Benchmark for rutile SnO2 (P42/mnm)

Grüneisen parameter at 300 K
- calculated, PBEsol: 0.815
- calculated, r2SCAN: 0.805
- calculated, PET-OMAD-S (machine-learned potential): 0.828
- expt.: 0.88
- expt.: 0.892 (rutile, 298 K, thermodynamic, from measured expansion, bulk modulus and heat capacity)

Band gap
- calculated, PBE: 0.79 eV
- calculated, DD-RSH-CAM with spin-orbit coupling, on the r²SCAN structure: 4.14 eV
- calculated, GW (G0W0 from LDA): 2.70 eV
- calculated, mBJ: 2.66 eV
- calculated, LC-ωPBE, on the r²SCAN structure: 8.45 eV
- calculated, GW (G0W0 from HSE06): 3.49 eV
- calculated, LDA: 0.92 eV
- calculated, QSGW: 4.08 eV
- calculated, GW (G0W0 from r²SCAN): 3.03 eV
- calculated, GW (G0W0 from PBE): 2.37 eV
- calculated, optB86b-vdW: 0.81 eV
- calculated, AM05: 0.76 eV
- calculated, HISS, on the r²SCAN structure: 4.02 eV
- calculated, DD-r²SCANH with spin-orbit coupling: 3.97 eV
- expt.: 3.54 eV (tetragonal, 300 K)
- expt.: 3.6 eV (n-type)
- expt.: 3.5 eV (approximate)
- expt.: 3.7 eV (n-type)

Mean speed of sound
- calculated, r2SCAN: 4.22 km/s
- expt.: 4.184 km/s (polycrystal, ultrasonic)
- expt.: 4.252 km/s (single crystal, Voigt-Reuss-Hill average of ultrasonic elastic constants)